Calculated properties

Compound  Symmetry  Case  Functional  Result  measured
trigonal Hf2CO  P-3m1  -  r2SCAN  single-crystal elastic constant C13 109.0 GPa; single-crystal elastic constant C33 408.5 GPa; single-crystal elastic constant C44 87.43 GPa; isotropically averaged Drude plasma energy 3.025 eV; unscreened plasma energy in the basal plane 2.717 eV; c-axis Drude plasma frequency 3.562 eV  -
TiHfCP  P4/mmm  -  PBEsol  single-crystal elastic constant C13 57.22 GPa; single-crystal elastic constant C33 484.9 GPa; single-crystal elastic constant C44 89.08 GPa; isotropically averaged Drude plasma energy 5.183 eV; unscreened plasma energy in the basal plane 4.932 eV; c-axis Drude plasma frequency 5.652 eV  -
hexagonal zinc sulfide  -  at p = 2.5 GPa  PBEsol  single-crystal elastic constant C13 57.55 GPa; single-crystal elastic constant C33 161.3 GPa; single-crystal elastic constant C44 27.61 GPa; Poisson's ratio ν_H in the Hill approximation 0.335; longitudinal wave speed c_L in a polycrystal 5.568 km s⁻¹; polycrystalline transverse sound velocity 2.776 km s⁻¹  ZnS (F-43m) at ambient pressure: transverse speed of sound = 2.78 km/s (from the shear modulus and density); ZnS (P63mc) at ambient pressure: C13 = 50.9 GPa, C33 = 140 GPa (single crystal, ultrasonic), C44 = 28.6 GPa, Poisson's ratio = 0.31 (single crystal); ZnS (sphalerite, F-43m) at ambient pressure: longitudinal speed of sound = 5.38 km/s (isotropic polycrystal average)
AlB2-type molybdenum diboride  -  -  PBEsol  single-crystal elastic constant C13 246.6 GPa; single-crystal elastic constant C33 410.7 GPa; single-crystal elastic constant C44 163.3 GPa; Poisson's ratio ν_H in the Hill approximation 0.275; longitudinal wave speed c_L in a polycrystal 8.519 km s⁻¹; polycrystalline transverse sound velocity 4.744 km s⁻¹  -
hexagonal W2CSi  P-6m2  -  r2SCAN  single-crystal elastic constant C13 205.9 GPa; single-crystal elastic constant C33 605.9 GPa; single-crystal elastic constant C44 236.8 GPa; isotropically averaged Drude plasma energy 4.218 eV; unscreened plasma energy in the basal plane 3.538 eV; c-axis Drude plasma frequency 5.324 eV  -
hexagonal niobium carbide (NbC)  P-6m2  at the lattice parameters of NbN  PBEsol  single-crystal elastic constant C13 188.3 GPa; single-crystal elastic constant C33 842.8 GPa; single-crystal elastic constant C44 66.80 GPa; Poisson's ratio ν_H in the Hill approximation 0.339; longitudinal wave speed c_L in a polycrystal 8.123 km s⁻¹; polycrystalline transverse sound velocity 4.007 km s⁻¹  unstrained NbC (fcc, Fm-3m): Poisson's ratio = 0.21
tetragonal TiVC2  P4/mmm  -  r2SCAN  single-crystal elastic constant C13 130.0 GPa; single-crystal elastic constant C33 620.7 GPa; single-crystal elastic constant C44 208.7 GPa; isotropically averaged Drude plasma energy 5.160 eV; unscreened plasma energy in the basal plane 4.819 eV; c-axis Drude plasma frequency 5.781 eV  -
tetragonal ordered Sc0.5In0.5N  P-4m2  (001) plane strained biaxially by +1%  PBEsol  single-crystal elastic constant C13 120.6 GPa; single-crystal elastic constant C33 151.8 GPa; single-crystal elastic constant C44 62.29 GPa; strain energy per atom 1.046 meV per atom; average in-plane normal stress (+ tensile, − compressive) 1.207 GPa; Poisson's ratio ν_H in the Hill approximation 0.354  -